When hexagonal osmium (No. 194) is calculated with HSE06, the lattice constant a is 2.728 Å and the lattice constant c is 4.284 Å. In experiments on Os (P63/mmc), a = 2.73, c = 4.32 Å (hexagonal).
We ran HSE06 on rock-salt magnesium monosulfide and found that its lattice constant a is 5.197 Å. Experimentally, it has a = 5.2 Å (cubic, 298 K).
We ran PBE on TlAsSe2 (P21/c) and found that its lattice constant a is 6.445 Å, its lattice constant b is 24.877 Å, its lattice constant c is 12.952 Å and its cell angle β is 110.50 degrees.
When tetragonal Mn7O12Si (No. 142) is calculated with HSE06, the lattice constant a is 9.437 Å and the lattice constant c is 18.657 Å. Experiment gives it a = 9.432, c = 18.703 Å (cell quoted from de Villiers).
We ran vdW-DF2 on tetragonal europium(III) vanadate (No. 141) and found that its lattice constant a is 7.423 Å and its lattice constant c is 6.563 Å. As measured, it has a = 7.237, c = 6.367 Å (zircon).
We ran LDA on AlSb (F-43m) and found that its lattice constant a is 6.108 Å. Measurements on it find a = 6.136 Å (sphalerite, 298 K).
We ran RPBE on rhombohedral cesium tribromogermanate (remark: it relaxed far from the starting structure) and found that its lattice constant a is 8.248 Å and its lattice constant c is 12.786 Å. In experiments on it, a = 7.899, c = 9.998 Å (powder X-ray diffraction).
When Heusler InPd2Ti is calculated with LDA, the lattice constant a is 6.299 Å. Experiment gives InPd2Ti (Fm-3m) a = 6.365 Å.
We ran r2SCAN+D3 on linnaeite (cobalt(II,III) sulfide) and found that its lattice constant a is 9.391 Å. In experiments on it, a = 9.399 Å (cubic).
We ran vdW-DF2 on orthorhombic BRe3 (No. 63) and found that its lattice constant a is 2.955 Å, its lattice constant b is 9.574 Å and its lattice constant c is 7.518 Å. As measured, it has a = 2.89, b = 9.313, c = 7.258 Å (diffraction, on the paper's own axes).
When CuMnO2 (C2/m) is calculated with HSEsol, the lattice constant a is 5.578 Å, the lattice constant b is 2.849 Å, the lattice constant c is 5.824 Å and the cell angle β is 104.00 degrees. Measurements on CuMnO2 (C2/m) find a = 5.592, b = 2.883, c = 5.892 Å (on the paper's own axes).
When tetragonal Ag2Cs2S4Ti (No. 132) is calculated with vdW-DF3-opt2, the lattice constant a is 5.984 Å and the lattice constant c is 13.566 Å. In experiments on Ag2Cs2S4Ti (P42/mcm), a = 6.024, c = 13.566 Å (153 K, diffraction).
We ran MS2 on tetragonal lutetium lithium fluoride and found that its lattice constant a is 5.120 Å and its lattice constant c is 10.510 Å. In experiments on LiLuF4 (I41/a), a = 5.13, c = 10.55 Å.
When tetragonal OS6Sn2Sr2Zn (No. 113) is calculated with r2SCAN0, the lattice constant a is 9.676 Å and the lattice constant c is 6.353 Å. Experiment gives it a = 9.664, c = 6.33 Å (tetragonal).
We ran B3LYP on monoclinic auric chloride (No. 14) (remark: it relaxed far from the starting structure) and found that its lattice constant a is 11.223 Å, its lattice constant b is 12.512 Å, its lattice constant c is 7.190 Å and its cell angle β is 114.03 degrees. In experiments on it, a = 6.57, b = 11.04, c = 6.44 Å (X-ray cell quoted from Acta Cryst. 11, on the paper's own axes).
When Ag2MoI4O14 (C2/c) is calculated with revPBE, the lattice constant a is 13.638 Å, the lattice constant b is 6.212 Å, the lattice constant c is 18.117 Å and the cell angle β is 97.37 degrees.
We ran HSEsol on epsilon-iron monosilicide and found that its lattice constant a is 4.452 Å. Experimentally, FeSi (P213) has a = 4.49 Å (cubic).
We ran revPBE+D3 on TiAl3-type Pd3Ta and found that its lattice constant a is 3.862 Å and its lattice constant c is 7.935 Å. Measurements on it find a = 3.88, c = 7.978 Å (D022).
We ran r2SCANh on orthorhombic La-4310 (No. 64) and found that its lattice constant a is 5.399 Å, its lattice constant b is 27.884 Å and its lattice constant c is 5.483 Å. As measured, La4Ni3O10 (Cmce) has a = 5.413, b = 27.96, c = 5.462 Å (diffraction, on the paper's own axes).
When BaIrO3 (Pm-3m) is calculated with revPBE+D3, the lattice constant a is 4.036 Å. In experiments on BaIrO3 (Pm-3m), a = 4.101 Å (diffraction).
When paraguanajuatite (dibismuth triselenide) is calculated with r2SCAN, the lattice constant a is 4.165 Å and the lattice constant c is 30.196 Å. Experimentally, it has a = 4.13, c = 28.7 Å (single crystal).
When CsCl-type thallium monoiodide is calculated with LAK, the lattice constant a is 4.361 Å. In experiments on TlI (Pm-3m), a = 4.2 Å (CsCl type, 298 K).
We ran LAK on tetragonal K3NaSe8Sn3 (No. 125) and found that its lattice constant a is 8.286 Å and its lattice constant c is 13.885 Å.
We ran rVV10 on WAl4 (Cm) and found that its lattice constant a is 5.289 Å, its lattice constant b is 17.847 Å, its lattice constant c is 5.249 Å and its cell angle β is 100.00 degrees.